DFT results

* HfZr2Zn in Cmcm: r2SCAN shear modulus G 27 GPa, E 75 GPa
* CdAlBiTe in Pca21, temperature: 300, bands: hse06, carriers: electrons, doping: 19: strained cells' levels (r²SCAN, without spin-orbit coupling) deformation potential Ξ of the conduction band 6.3 eV
* Sc2CuS in Cmcm: r2SCAN shear modulus G 51 GPa, E 130 GPa
* K2Zn3SiAs4 in C222, temperature: 300, mass of: Zn, mass: 9.0: Boltzmann equation in r²SCAN, with Zn's mass set to 9 Tr(κph)/3 at T = 300 K from the phonon Boltzmann equation at the r2SCAN level, with one atomic species assigned a different mass 2.01 W/mK, lattice thermal conductivity along the most conductive direction at 300 K (BTE, r2SCAN, atomic mass of one element changed) 2.62 W/mK, minimum over directions of the lattice thermal conductivity κl at 300 K from r2SCAN Boltzmann transport with mass substitution on one element 0.83 W/mK, r2SCAN-BTE phonon thermal conductivity anisotropy factor (highest/lowest direction) at 300 K after changing the atomic mass of one element 3.17, isotopically pure average lattice thermal conductivity at 300 K (r2SCAN, BTE, one element's mass changed) 2.02 W/mK, mean relative phonon linewidth at 300 K (BTE, r2SCAN, one element's mass changed) 3.22 %
* In3AlO6 in R3, carriers: holes: PBEsol, with HSE06's band energies hole mobility along the highest-mobility axis (full matrix elements) 7 cm²/Vs, in-plane hole mobility (ab plane of a tetragonal, trigonal or hexagonal crystal) 7 cm²/Vs, c-axis hole mobility (tetragonal, trigonal or hexagonal crystal) 4 cm²/Vs, μ(m*_DOS/m0)^(3/2) for holes 220 cm²/Vs, momentum relaxation time τm for holes 9 fs, magnitude of the Seebeck coefficient at a hole concentration of 10¹⁸ cm⁻³ in that model 730 uV/K
* zinc-blende AlP in F-43m, bands: hse06, direction: fastest, kelvin: 300, field: 100, length: 50, mass: 0.395: ensemble Monte Carlo (on r²SCAN's valleys corrected by HSE06, with an input set by hand) (remark: with an input chosen by hand) Monte Carlo electron mobility along the field 400 cm²/Vs
* Y6C2O2N in C2/m, (131) surface: r2SCAN electron work function 2.4 eV
* Ca2HgCdSe4 in I-42m: r²SCAN+rVV10 magnetic moment 0.0 μ_B/atom
* Zn2GaO2N in Cmc21: an optimally tuned hybrid (PBE-based, with a spin-orbit correction) calculated difference between the minimum direct gap and the fundamental gap with the optimally tuned hybrid functional 0.00 eV
* NaErTe2 in R-3m: r²SCAN+rVV10 volume per atom 30 Å³ per atom
* Zr3SiO8 in I-42m: r2SCAN bulk elastic modulus 228 GPa
* marcasite-type RuAs2 in Pnnm, temperature: 300: HSE06 κL along the highest-κL direction (BTE, HSE06, 300 K) 48.54 W/mK, mean lattice contribution to the thermal conductivity at 300 K with all elements monoisotopic (Boltzmann equation, HSE06) 46.41 W/mK, four-phonon scattering fraction for heat-carrying phonons at 300 K (BTE, HSE06) 4.5 %, cutoff MFP giving half of the total lattice thermal conductivity at 300 K by the BTE with the HSE06 hybrid functional 59.6 nm, κ_lat (a axis, 300 K, HSE06 BTE) 38.59 W/mK, b-axis lattice thermal conductivity at 300 K (HSE06, phonon BTE) 39.72 W/mK; vs experiment: thermal conductivity 16 W/(m K) (polycrystal, 295 K, laser flash)
* ZrFeCo in Imma, (010) surface: r2SCAN E_surf 2.5 J m-2
* Ba2V3O8(OH) in P21/m: r²SCAN+U calculated density 4.63 g cm⁻³, E_hull (compound itself excluded from the hull) -30 meV atom⁻¹
* gamma-Si3N4 in Fd-3m: HSE06 formation energy per atom -1.0 eV per atom; vs experiment: formation enthalpy -776 kJ/mol (powder, oxide melt drop solution calorimetry)
* calcium pyroniobate in Fd-3m: r²SCAN with the gap of HSE06, with independent particles maximum principal long-wavelength index of refraction 2.15, oscillator energy in the single-oscillator model of refractive index dispersion 7.5 eV
* Ba5Bi2O2 in Cc: HSEsol magnetic moment 0.0 μ_B/atom
* zinc hexafluorotitanate in R-3: r²SCAN+U+rVV10, without spin-orbit coupling, over all directions conduction-band effective mass 15.22 m₀
* HfTaN in P4/nmm: r²SCAN, from the optical spectrum plasma frequency ωp of the free electrons 5.12 eV
* AgCdGaTe3 in Cm: HSE06 volume per atom 32 Å³ per atom
* Y2GaAs in Cmcm: phonons alone in r²SCAN, at 300 K conduction-electron mean free path at 300 K calculated with r2SCAN plus any correction for spin-orbit interaction 8.6 nm, electron-phonon resistivity ρe-ph at T = 300 K 38.89 uOhm cm
* K2BeSe2 in Ibam, (110) surface: r2SCAN E_surf 0.3 J m-2
* BaIn2O4 in P63, (0001) surface: r2SCAN E_surf 0.8 J m-2
* OsSn in P213: r2SCAN volume per atom 17 Å³ per atom
* Zr9Mo4Co in P63/mmc: r2SCAN bulk resistivity times mean free path, ρ0λ 26.4 10⁻¹⁶ Ω m², minimum ρλ over the transport axes 23.7 10⁻¹⁶ Ω m², resistivity–mean free path product along the least favorable axis 28.0 10⁻¹⁶ Ω m², majority-minus-minority spin polarisation of the current 0.00 %
* Pb2Ti3O8 in C2/m: r²SCANh magnetic moment 0.0 μ_B/atom
* double perovskite strontium aluminum tantalate: r2SCAN shear modulus G 119 GPa, E 296 GPa
* InTi3N2 in P63/mmc: r²SCAN+DMFT at 600 K with no U on the anions DMFT optical spectral weight below 0.5 eV relative to band theory 101 %, visible light transmittance of a 10 nm metal film (DMFT) 26 %, solar-weighted absorptance of a smooth, flat surface from dynamical mean-field theory 40.4 %, DMFT absorption coefficient at 5000 nm 24.7 per μm, DMFT-calculated reflectivity R at λ = 5000 nm 83 %, paramagnetic gap from the DMFT optics calculation 0.0 eV
* rutile zinc fluoride in P42/mnm: r²SCAN0, of the electrons alone, at long wavelengths Δn 0.029, index of refraction (n) 1.496; vs experiment: refractive index 1.497 (rutile, single crystal)
* AgInSeS in I212121: HSE06 calculated bandgap 1.2 eV
* Ca4MgSn3 in I4/mcm: r²SCAN, from the optical spectrum plasma frequency ωp of the free electrons 2.59 eV
* tausonite (strontium titanate): the Bethe-Salpeter equation (on r²SCAN's bands, from G0W0's gap) calculated E_opt (lowest bright exciton, QP gap from G0W0) 3.81 eV